Computed values

According to HSE06, TlRhVCl6 (#149) has a theoretical Eg of 1.67 eV.
According to HSE06, Ra3GaN3 (P63/m) has a theoretical Eg of 0.46 eV.
According to HSE06, Rb2ZnSbH (#11) has a theoretical Eg of 2.24 eV.
At the r2SCAN level, CrAu14In (Amm2) shows a theoretical Eg of 0.00 eV.
At the r2SCAN+U+rVV10 level, KCu2TiCl8 (#2) shows a theoretical Eg of 0.41 eV.
According to HSE06, Ca2ZnZrS5 (Cmc21) has a theoretical Eg of 1.75 eV.
According to HSE06, AlRhO3 (#194) has a theoretical Eg of 3.85 eV.
At the r2SCAN level, AgAu2 (#139) shows a theoretical Eg of 0.00 eV.
At the r2SCAN level, Ni8Te (#139) shows a theoretical Eg of 0.00 eV.
According to HSE06, CaLaFe2O6 (#11) has a theoretical Eg of 0.13 eV.
At the HSE06 level, Ca2ZnSnF8 (#10) shows a theoretical Eg of 4.47 eV.
According to HSE06, K3ClF2 (Immm) has a theoretical Eg of 6.69 eV.
At the r2SCAN level, GdYW2Si2C (#8) shows a theoretical Eg of 0.00 eV.
According to GW (G0W0@r2SCAN), chalcopyrite MgSiAs2 (#122) has a theoretical Eg of 2.17 eV. As measured, it has an optical gap of 1.83 eV (at an unstated temperature).
According to HSE06, SrGeAs2 (#122) has a theoretical Eg of 0.70 eV.
At the HSE06 level, BiCdO2At (#11) shows a theoretical Eg of 2.46 eV.
According to HSE06, Ag2Cr2O7 (#2) has a theoretical Eg of 2.45 eV.
According to HSE06, BeSe2O5 (#2) has a theoretical Eg of 4.77 eV.
At the r2SCAN level, Cr2Co5Ir (Amm2) shows a theoretical Eg of 0.00 eV.
At the HSE06 level, C12H8Br2CoN4 (Pnnm) shows a theoretical Eg of 2.64 eV.
At the HSE06 level, C35H24Cu2N2O14 (#2) shows a theoretical Eg of 3.98 eV.
At the HSE06 level, C5H10 (#14) shows a theoretical Eg of 8.20 eV.
At the r2SCAN level, ZnIn6Sn2 (#12) shows a theoretical Eg of 0.00 eV.
At the r2SCAN level, ZrAg5 (#12) shows a theoretical Eg of 0.00 eV.
At the HSE06 level, Rb2TaSeCl5 (#107) shows a theoretical Eg of 2.83 eV.
According to r2SCAN+U, Na6CuF8 (I4/mmm) has a theoretical Eg of 2.58 eV.
According to HSE06, C15H10F2N2O5 (#7) has a theoretical Eg of 2.99 eV.
At the HSE06 level, Rb3ReH8 (#121) shows a theoretical Eg of 3.24 eV.
According to r2SCAN+rVV10, In3SnTe4 (#139) has a theoretical Eg of 0.00 eV.
At the HSE06 level, NiIrAs6 (C2/m) shows a theoretical Eg of 0.00 eV.
According to HSE06, K2TaCl6 (#225) has a theoretical Eg of 1.17 eV.
According to HSE06, C4H10O6Zn (#15) has a theoretical Eg of 7.00 eV.